DFT results

## Hf7Ti3O20 (P-1)
HSE06 results
volume: 11 Å3/atom

## BaCrF6 (R-3m)
PBE results
volume: 15 Å3/atom
measured: volume = 13.83 Å³/atom (diffraction)

## As1 Ba1 Cs2 I1 (P63/mmc, #194)
PBE results
volume: 62 Å3/atom

## Bi1 Hg1 Li3 S4 (Cm, #8)
r²SCAN+rVV10 results
volume: 21 Å3/atom

## LiAlSn5 (Imm2)
r2SCAN results
volume: 30 Å3/atom

## WF3 (tungsten trifluoride) (Pm-3m, #221)
r²SCAN+U results
volume: 18 Å3/atom

## SiC (Pmn21)
PBE results
volume: 11 Å3/atom
measured: SiC (24-layer polytype, R3m): volume = 10.37 Å³/atom (diffraction)

## KMgP (P63/mmc)
r2SCAN results
volume: 27 Å3/atom

## Ga1 Np1 Pt1 (P213, #198)
r2SCAN results
volume: 23 Å3/atom

## BaZnO2 (barium zincate) (I-42d, #122)
r2SCAN results
volume: 16 Å3/atom
measured: BaZnO2 (P3121): volume = 16.84 Å³/atom (diffraction)

## Lu2 Ru1 Zn1 (Fm-3m, #225)
PBE results
volume: 20 Å3/atom

## As1 Ca1 K1 (P63/mmc, #194)
HSEsol results
volume: 26 Å3/atom

## Fe5 H1 O13 P3 (P21, #4)
r²SCAN+U results
volume: 10 Å3/atom

## TiRuO4 (I41md)
r2SCAN results
volume: 11 Å3/atom

## Ti6TlPbN (P4mm)
LDA results
volume: 15 Å3/atom

## GdB4 (gadolinium tetraboride) (P4/mbm, #127)
r2SCAN results
volume: 10 Å3/atom

## MnAuZn (I4mm)
r2SCAN results
volume: 16 Å3/atom

## KLaSe2 (R-3m)
PBE results
volume: 33 Å3/atom

## Ba1 La2 Mn1 S5 (I4/mcm, #140)
r2SCAN results
volume: 25 Å3/atom
measured: volume = 24.61 Å³/atom (diffraction)

## Cu1 K5 O2 S1 (P4/mmm, #123)
r²SCAN+rVV10 results
volume: 26 Å3/atom

## Gd2 Rb1 S2 Sb1 (P63/mmc, #194)
PBE results
volume: 30 Å3/atom

## CsI (cesium iodide) (P63/mmc, #194), without spin polarization
PBE results
volume: 75 Å3/atom
measured: CsI (Pm-3m): volume = 47.62 Å³/atom (diffraction)

## Ba3 I2 In2 O5 (I4/mmm, #139)
PBE results
volume: 24 Å3/atom

## Ba2 Cl1 H3 (P-3m1, #164)
r²SCAN+rVV10 results
volume: 20 Å3/atom

## Co1 F6 Mn2 (P-1, #2)
r²SCAN+U results
volume: 13 Å3/atom

## BaNiGe (Pnma)
r2SCAN results
volume: 25 Å3/atom
measured: volume = 25.03 Å³/atom (293 K, diffraction)

## Cu1 O6 Si2 Sr1 (P-1, #2)
r2SCAN results
volume: 13 Å3/atom

## CuSe2O5 (copper diselenite) (C2/c, #15)
PBE results
volume: 16 Å3/atom
measured: volume = 13.97 Å³/atom (292 K, diffraction)

## matlockite-type strontium fluorobromide
r²SCAN+rVV10 results
volume: 21 Å3/atom

## Co2 La2 O5 (Ima2, #46)
r2SCAN results
volume: 14 Å3/atom

## Al1 F2 H1 O1 (Pnma, #62)
PBE results
volume: 10 Å3/atom

## EuBeSiS4 (I222)
r²SCAN+rVV10 results
volume: 21 Å3/atom